DFT results

Within MACE-MPA-0 (machine-learned potential), MgCN2 (space group R-3m) ((0001) in-plane biaxial strain of -1.2%) is found to have an atomic volume of 11.3 Å3/atom.

Within LDA, the cadmium zirconium oxide CdZrO3 (space group R-3) is found to have an atomic volume of 12.7 Å3/atom.

Within r2SCAN, alpha-W is found to have an atomic volume of 16.0 Å3/atom. Experimentally, it has a volume of 15.85 Å³/atom (298 K, diffraction).

wurtzite AlN (space group P63mc) (+2% biaxial strain in the (0001) plane) was studied in PBEsol, where its atomic volume equals 10.8 Å3/atom. In the lab, unstrained AlN (P63mc) shows a volume of 10.43 Å³/atom (diffraction).